Calculated properties

Ir3CuAl4 (space group P4/mmm), (110) surface, 8.4 Å film / DFT-HSE06 / work function 5.13 eV
Zn3NbTi2 (space group P4/mmm), substitutional vanadium on the Ti site, site fraction 1/8 / DFT-PBEsol / substitution energy 0.51 eV
PbSr4S5 (space group I4/m), (110) surface, 6.7 Å thick film / DFT-PBEsol / electron affinity 1.75 eV
AlCuSeTe (space group Cc), (010) surface, 4.1 Å thick film / DFT-PBEsol / surface energy 0.36 J/m2
Sr3SSe2 (space group Immm), (010) surface, 9.2 Å thick film / MACE-MPA-0+D3(BJ) (machine-learned potential) / surface energy 0.56 J/m2
AuRuTi2 (space group P4/mmm) / DFT-PBEsol / bulk modulus 188 GPa
Cu8AuNi2, thin (001)-oriented layer, thickness: approx. 11 Å, indexing: ordered cell / DFT-PBEsol / density of states within about 0.2 eV of the Fermi level 0.479 states/eV per atom
Si8C7Ge (space group F-43m) / LC-ωPBE / calculated widest gap near the Fermi level 4.439 eV / calculated gap between filled and empty levels 4.439 eV
Hf3Zr2CN4 (space group R3m), neutral Hf vacancy (site 3 of 3), 30-atom cell, from the pure elements / DFT (LDA) (remark: doubtful: it includes the strain energy of another functional's geometry) / formation energy 4.02 eV
Al4NiPtIr2 (space group P4mm), (110) surface, 8.3 Å thick film / DFT-r2SCAN (remark: doubtful) / density of states within about 0.2 eV of the Fermi level 0.397 states/eV per atom
CoAu8 (space group I4/mmm), (100) surface, 13.0 Å film / DFT-r2SCAN (remark: not the ground state) / mean distance to the nearest neighbour 2.797 Å / distance between the film's outermost nuclei 11.54 Å / shortest distance between two atoms 2.711 Å
CsC2N5 (space group C2/c), substitutional B on the C site (2-fold site), site fraction 1/8 / DFT-r2SCAN / net spin moment of the cell 1 μB / largest spin moment on one atom 0.368 μB
HfZr2TiN2 (space group Amm2), (010) surface, 7.6 Å film / DFT-r2SCAN / work function 3.27 eV
Al2In2PAs3 (space group Cmm2) / DFT-PBEsol / hole mass (harmonic mean over directions) 0.148 m_e / shear modulus (Hill average) 33.68 GPa / Young's modulus (Hill average) 86.52 GPa / Poisson's ratio (Hill average) 0.284 / Vickers hardness (empirical estimate) 5.086 GPa / longitudinal speed of sound in a polycrystal 4.965 km/s
Ga5InTe4S2 (space group Cm), 2D sheet, N = 3 layers / rVV10 (remark: doubtful) / cleavage energy 0.35 J/m2
Hf5Si3 (space group P6_3/mcm), substitutional Ge on the Si site, site fraction 1/18 / DFT-PBEsol / density of states within about 0.4 eV of the Fermi level 0.484 states/eV per atom
GaNa5Ge2 (space group P2_1/m), (100) surface, 11.1 Å thick film / DFT (LDA) (remark: doubtful: it includes the strain energy of another functional's geometry) / surface energy 0.38 J/m2
SnPdBa (space group P2_13) / DFT-PBEsol / lowest optical phonon at the zone centre (negative if imaginary) 38.35 cm⁻¹
BiO2 (space group C2/c), substitutional P on the Bi site (6-fold site), site fraction 1/12 / DFT-HSE06 / calculated widest gap near the Fermi level 2.094 eV / calculated gap between filled and empty levels 2.094 eV; vs expt.: undoped BiO2 (C2/c): optical gap 2.0 eV (at an unstated temperature)
SnPb3MgS5 (space group Cm), substitutional Bi on the Pb site (site 2 of 3), site fraction 1/9 / DFT-HSE06 / calculated widest gap near the Fermi level 0.509 eV / calculated gap between filled and empty levels 0.000 eV
AlCdCl4 (space group P-1) / rev-vdW-DF2 / mean electron effective mass 0.73 m_e
Ni2La2AsP (space group P-6m2), (11-20) surface, 8.1 Å thick film / DFT-r2SCAN / density of states within about 0.2 eV of the Fermi level 0.268 states/eV per atom
WTa2Zr2C5 (space group Cm) / DFT-r2SCAN / lattice constant a 5.548 Å / lattice constant b 3.204 Å / lattice constant c 13.21 Å
CdI2-type HfS2, substitutional Li on the Hf site, site fraction 1/9 / DFT-r2SCAN (remark: doubtful: the moment doesn't fit the electron count, so bands are partly filled on this k-mesh) / net spin moment of the cell 1.888 μB / largest spin moment on one atom 0.200 μB
thiogallate-type Al2CdS4, neutral Al vacancy defect (site 1 of 2), supercell size: 35 atoms, reference: pure elements / DFT (LDA) (remark: doubtful: it includes the strain energy of another functional's geometry) / formation energy 5.85 eV
matlockite-type BaFI, (100) surface, 4.6 Å thick film / DFT-HSE06 / ionization energy 7.11 eV
Cd5SSe4 (space group I-4m2) / PET-MAD-S 1.6 (machine-learned potential) / volume 28.1 Å³/atom
Cu3Ni2Mg (space group C2/m), substitutional Zn on the Cu site, site fraction 1/18 / DFT-PBEsol / density of states within about 0.4 eV of the Fermi level 0.641 states/eV per atom
In3CuSr (space group I4mm), (100) surface, 6.7 Å thick film / optPBE-vdW / density of states within about 0.2 eV of the Fermi level 0.599 states/eV per atom
β-FeBiO3 (space group Pnma) / PBEsol+DMFT (remark: not the ground state) / calculated band gap 3.16 eV
Hf4Pd (space group I4/mmm), Nb substituting for Hf (13-fold site), 1 in 20 / DFT-PBEsol / density of states within about 0.4 eV of the Fermi level 1.007 states/eV per atom
MnGaGe (space group P4/nmm), Ta substituting for Ge, 1 in 8 / PBEsol+DMFT / largest lasting moment of a d shell in the paramagnet 2.633 μB / largest instantaneous moment of a d shell 3.045 μB